γ-titanium monoaluminide in P4/mmm was studied in DFT (PBE), where its formation enthalpy equals -0.42 eV atom⁻¹. Experiment gives TiAl (P4/mmm) a formation enthalpy of -72.7 kJ/mol.
PbSi5N8 in F-43m was studied in PET-OMAD-S (machine-learned potential), where its K0 equals 275 GPa.
Within DFT (PBEsol), a two-dimensional (2D) nanosheet of PtSe2 (platinum(IV) selenide) is found to have a frequency of the lowest Γ-point optical mode (negative values denote imaginary frequencies) of 178.7 cm⁻¹.
ZrSn2Si3O12 in P1 (constrained to the ZrTi2Si3O12 lattice) was studied in HSE03, where its theoretical energy gap equals 4.48 eV.